{"formula": "CsCdInTe3", "sg": "C2/c", "measured": "band gap = 1.78 eV (monoclinic)", "xc": "HSE06, corrected for spin-orbit coupling", "calculated least direct gap [eV]": 1.76}
{"formula": "rock-salt CaSe", "sg": "Fm-3m", "xc": "BLYP", "elastic constant C33 [GPa]": 92.4, "elastic constant C44 [GPa]": 27.7, "elastic constant C66 [GPa]": 27.7}
{"formula": "6H-B phase of Ba3NiO9Sb2", "measured": "a = 5.837, c = 14.392 Å (diffraction)", "xc": "PBE0", "lattice constant a [Å]": 5.794, "lattice constant c [Å]": 14.302}
{"formula": "magnesium chromite", "sg": "Cmcm", "xc": "r²SCAN+rVV10", "elastic constant C33 [GPa]": 394, "elastic constant C44 [GPa]": 134, "elastic constant C66 [GPa]": 138}
{"formula": "olivine-type beryllium aluminium oxide", "case": "at the r²SCAN equilibrium geometry", "measured": "refractive index = 1.75 (chrysoberyl, at 589 nm, single value), size of the birefringence = 0.009 (chrysoberyl, single crystal, natural gem)", "xc": "r²SCAN with independent particles and HSE06's gap, at 589 nm", "refractive index": 1.70, "birefringence": 0.00707}
{"formula": "Ga4Se7Sn", "sg": "Pc", "measured": "band gap = 2.55 eV", "xc": "rev-vdW-DF2", "calculated least direct gap [eV]": 1.59}
{"formula": "MAX-phase CGeV2", "xc": "BLYP", "remark": "without LO-TO splitting", "top optical phonon [cm⁻¹]": 624}
{"formula": "spinel manganous ferrite", "sg": "Fd-3m", "case": "geometry optimized at the r²SCAN+U level", "xc": "HSE06 hybrid DFT", "calculated least direct gap [eV]": 1.63}
{"formula": "B2Nd3Ni13", "sg": "P6/mmm", "measured": "a = 5.023 Å (298 K)", "xc": "HSEsol", "lattice constant a [Å]": 4.932, "lattice constant c [Å]": 10.897}
{"formula": "BaMnF4", "sg": "Cmc21", "measured": "ordered moment = 4.8 μB (for Mn, neutron diffraction)", "xc": "LAK", "spin moment of Mn [μB]": 4.19}
{"formula": "B1 sodium bromide", "measured": "volume = 26.65 Å³/atom (305 K, diffraction)", "xc": "B3LYP", "volume [Å³ per atom]": 28}
{"formula": "phenacite (beryllium orthosilicate)", "measured": "volume = 8.85 Å³/atom (diffraction)", "xc": "vdW-DF2", "volume [Å³ per atom]": 9}